{"compound": "PtSeTe", "space_group": "P3m1", "system": "P substituting for Se, 11.1% P", "method": "PBE+D3(BJ)", "unit-cell edge length a [Å]": 3.911, "lattice parameter c [Å]": 4.874, "average distance from the impurity site to the 3 nearest atoms [Å]": 2.453, "lattice volume change on a per-atom basis [%]": -1.147}
{"compound": "ordered Hf0.25Zr0.25Ti0.5O2", "space_group": "#6", "method": "DFT (PBE)", "unit-cell edge length a [Å]": 6.238, "lattice constant b [Å]": 3.896, "lattice parameter c [Å]": 9.381}
{"compound": "ordered Cd0.5Zn0.5S", "space_group": "#156", "system": "tellurium substituting for sulfur (Te(S)) (next to 1 Cd and 3 Zn), 1 in 18", "method": "DFT (r2SCAN)", "unit-cell edge length a [Å]": 3.997, "lattice parameter c [Å]": 6.613, "average distance from the impurity site to the 4 nearest atoms [Å]": 2.660, "lattice volume change on a per-atom basis [%]": 2.156}
{"compound": "platinum palladium silicide PtPdSi2", "space_group": "#26", "method": "DFT (PBE)", "unit-cell edge length a [Å]": 3.550, "lattice constant b [Å]": 6.079, "lattice parameter c [Å]": 5.636, "calculated density [g/cm^3]": 9.766, "⟨dNN⟩ [Å]": 2.447, "minimum interatomic distance [Å]": 2.427}
{"compound": "ordered PbS0.5Te0.5", "space_group": "#156", "method": "DFT (PBEsol)", "unit-cell edge length a [Å]": 4.257, "lattice parameter c [Å]": 7.596, "calculated density [g/cm^3]": 7.998, "⟨dNN⟩ [Å]": 3.021, "minimum interatomic distance [Å]": 2.926}
{"compound": "CoPd", "space_group": "R-3m", "method": "DFT (PBE)", "unit-cell edge length a [Å]": 2.689, "lattice parameter c [Å]": 12.88, "calculated density [g/cm^3]": 10.21, "⟨dNN⟩ [Å]": 2.649, "minimum interatomic distance [Å]": 2.649}
{"compound": "GeSi2N4", "space_group": "#9", "system": "antimony substituting for germanium (Sb(Ge)), 1 in 4", "method": "DFT (PBE)", "unit-cell edge length a [Å]": 6.606, "lattice constant b [Å]": 9.578, "lattice parameter c [Å]": 5.754, "average distance from the impurity site to the 4 nearest atoms [Å]": 2.082, "lattice volume change on a per-atom basis [%]": 3.697}
{"compound": "Al-Cu compound Al2Cu", "space_group": "#164", "system": "tin substituting for aluminum (Sn(Al)), 1 in 18", "method": "DFT (PBEsol)", "unit-cell edge length a [Å]": 2.888, "lattice parameter c [Å]": 6.134, "average distance from the impurity site to the 12 nearest atoms [Å]": 2.877, "lattice volume change on a per-atom basis [%]": 2.649}
{"compound": "ordered Fe2As0.5P0.5", "space_group": "#99", "system": "zinc substituting for arsenic (Zn(As)), 12.5% Zn", "method": "DFT (PBE)", "remark": "not the ground state", "unit-cell edge length a [Å]": 3.512, "lattice parameter c [Å]": 5.852, "average distance from the impurity site to the 9 nearest atoms [Å]": 2.481, "lattice volume change on a per-atom basis [%]": -1.428}
{"compound": "VAsBr", "space_group": "#156", "method": "PBE+D3(BJ)", "unit-cell edge length a [Å]": 3.332, "lattice parameter c [Å]": 6.043, "calculated density [g/cm^3]": 5.881, "⟨dNN⟩ [Å]": 2.502, "average interlayer distance d [Å]": 6.043}
{"compound": "Sr-Pd compound SrPd5", "space_group": "#191", "system": "lanthanum substituting for strontium (La(Sr)), 25% La", "method": "DFT (r2SCAN)", "unit-cell edge length a [Å]": 5.401, "lattice parameter c [Å]": 4.417, "average distance from the impurity site to the 18 nearest atoms [Å]": 3.344, "lattice volume change on a per-atom basis [%]": -0.211}
{"compound": "copper indium telluride", "space_group": "#12", "method": "DFT (PBE)", "unit-cell edge length a [Å]": 7.151, "lattice constant b [Å]": 4.150, "lattice parameter c [Å]": 7.203, "calculated density [g/cm^3]": 7.133, "⟨dNN⟩ [Å]": 2.851, "conventional-cell β [deg]": 109.2, "experiment": "CuInTe2 (chalcopyrite, I-42d): density = 6.1 g/cm³"}
{"compound": "tungsten molybdenum silicide W2MoSi6", "space_group": "#69", "method": "DFT (PBE)", "unit-cell edge length a [Å]": 4.562, "lattice constant b [Å]": 7.869, "lattice parameter c [Å]": 13.68, "calculated density [g/cm^3]": 8.548, "⟨dNN⟩ [Å]": 2.607, "minimum interatomic distance [Å]": 2.598}
{"compound": "ordered Zr0.5Ti0.5Mg0.75Cd0.25", "space_group": "#107", "system": "tantalum substituting for zirconium (Ta(Zr)) (site 2 of 2), 10% Ta", "method": "DFT (PBEsol)", "unit-cell edge length a [Å]": 4.152, "lattice parameter c [Å]": 18.62, "average distance from the impurity site to the 12 nearest atoms [Å]": 3.024, "lattice volume change on a per-atom basis [%]": -0.791}
{"compound": "NbH", "space_group": "I4/mmm", "system": "Ta substituting for Nb, 1 in 16", "method": "DFT (r2SCAN)", "remark": "doubtful: the cells may differ in a second way, such as a distortion that only some of them made, so their differences needn't come from the stated change", "unit-cell edge length a [Å]": 3.234, "lattice parameter c [Å]": 3.858, "average distance from the impurity site to the 2 nearest atoms [Å]": 1.927, "lattice volume change on a per-atom basis [%]": 0.276}
{"compound": "6H-zinc(II) selenide", "method": "DFT (PBEsol)", "unit-cell edge length a [Å]": 3.981, "lattice parameter c [Å]": 19.54}
{"compound": "ordered Sn0.5Ge0.5", "space_group": "#156", "system": "indium substituting for tin (In(Sn)) (site 2 of 4), under +1% of biaxial strain in the (0001) plane, 6.25% In", "method": "DFT (PBEsol)", "unit-cell edge length a [Å]": 4.346, "lattice parameter c [Å]": 14.24, "average distance from the impurity site to the 4 nearest atoms [Å]": 2.715, "lattice volume change on a per-atom basis [%]": 0.327}
{"compound": "SnSi6C7", "space_group": "#160", "system": "boron substituting for carbon (B(C)) (site 2 of 7), 4.76% B", "method": "DFT (r2SCAN)", "unit-cell edge length a [Å]": 3.144, "lattice parameter c [Å]": 54.72, "average distance from the impurity site to the 4 nearest atoms [Å]": 2.043, "lattice volume change on a per-atom basis [%]": 0.530}
{"compound": "B2 ruthenium monosilicide", "system": "gallium substituting for silicon (Ga(Si)), 1 in 16", "method": "DFT (r2SCAN)", "unit-cell edge length a [Å]": 2.920, "average distance from the impurity site to the 8 nearest atoms [Å]": 2.569, "lattice volume change on a per-atom basis [%]": 0.350}
{"compound": "CsCl-type PdCu", "system": "nickel substituting for copper (Ni(Cu)), 1 in 16", "method": "DFT (PBEsol)", "unit-cell edge length a [Å]": 2.960, "average distance from the impurity site to the 8 nearest atoms [Å]": 2.549, "lattice volume change on a per-atom basis [%]": -0.201}
{"compound": "zirconium copper silicide ZrCuSi2", "space_group": "#129", "method": "DFT (PBEsol)", "unit-cell edge length a [Å]": 3.669, "lattice parameter c [Å]": 8.968}
{"compound": "CaCl2-type calcium bromide", "method": "DFT (PBEsol)", "unit-cell edge length a [Å]": 6.506, "lattice constant b [Å]": 6.851, "lattice parameter c [Å]": 4.304, "calculated density [g/cm^3]": 3.460, "⟨dNN⟩ [Å]": 2.871, "minimum interatomic distance [Å]": 2.871, "experiment": "a = 6.584, b = 6.871, c = 4.342 Å (diffraction, on the paper's own axes), density = 3.32 g/cm³"}
{"compound": "SbSBr", "space_group": "Pnma", "system": "As substituting for S, 1 in 8", "method": "PBE+D3(BJ)", "unit-cell edge length a [Å]": 8.249, "lattice constant b [Å]": 3.930, "lattice parameter c [Å]": 9.703, "average distance from the impurity site to the 3 nearest atoms [Å]": 2.728, "lattice volume change on a per-atom basis [%]": 0.609}
{"compound": "rock-salt zirconium mononitride", "space_group": "#225", "method": "DFT (PBE)", "unit-cell edge length a [Å]": 4.584, "calculated density [g/cm^3]": 7.255, "⟨dNN⟩ [Å]": 2.292, "minimum interatomic distance [Å]": 2.292, "experiment": "a = 4.585 Å (rocksalt, diffraction), density = 7.35 g/cm³ (cubic, theoretical density)"}
{"compound": "Pt-Au compound PtAu", "space_group": "#123", "method": "DFT (PBEsol)", "unit-cell edge length a [Å]": 2.810, "lattice parameter c [Å]": 12.11, "calculated density [g/cm^3]": 20.42, "⟨dNN⟩ [Å]": 2.781, "minimum interatomic distance [Å]": 2.751}
{"compound": "copper gallium titanium oxide CuGaTi2O6", "space_group": "#146", "system": "tin substituting for gallium (Sn(Ga)), 1 in 4", "method": "DFT (PBE)", "unit-cell edge length a [Å]": 5.143, "lattice parameter c [Å]": 14.12, "average distance from the impurity site to the 6 nearest atoms [Å]": 2.154, "lattice volume change on a per-atom basis [%]": 2.941}
{"compound": "FeNiB2", "space_group": "Pmc21", "system": "S substituting for B (site 1 of 2), 6.25% S", "method": "DFT (PBE)", "unit-cell edge length a [Å]": 3.049, "lattice constant b [Å]": 3.949, "lattice parameter c [Å]": 5.416, "average distance from the impurity site to the 2 nearest atoms [Å]": 2.030, "lattice volume change on a per-atom basis [%]": 3.194}
{"compound": "magnesium zinc oxide Mg2ZnO3", "space_group": "#164", "system": "aluminum substituting for zinc (Al(Zn)), 12.5% Al", "method": "DFT (LDA)", "unit-cell edge length a [Å]": 2.964, "lattice parameter c [Å]": 14.50, "average distance from the impurity site to the 6 nearest atoms [Å]": 1.955, "lattice volume change on a per-atom basis [%]": 0.641}
{"compound": "SnSb2Se2Te2", "space_group": "#160", "method": "rVV10", "unit-cell edge length a [Å]": 4.294, "lattice parameter c [Å]": 41.24, "calculated density [g/cm^3]": 5.866, "⟨dNN⟩ [Å]": 2.983, "average interlayer distance d [Å]": 13.75}
{"compound": "wurtzite aluminum nitride", "space_group": "#186", "method": "DFT (PBE)", "unit-cell edge length a [Å]": 3.136, "lattice parameter c [Å]": 5.028, "experiment": "a = 3.111, c = 4.978 Å (wurtzite, bulk macrocrystals)"}
{"compound": "lanthanum yttrium oxide La5YO9", "space_group": "#156", "method": "DFT (PBE)", "unit-cell edge length a [Å]": 3.902, "lattice parameter c [Å]": 18.41}
{"compound": "SnGeSi", "space_group": "P3m1", "method": "DFT (r2SCAN)", "unit-cell edge length a [Å]": 4.172, "lattice parameter c [Å]": 10.24}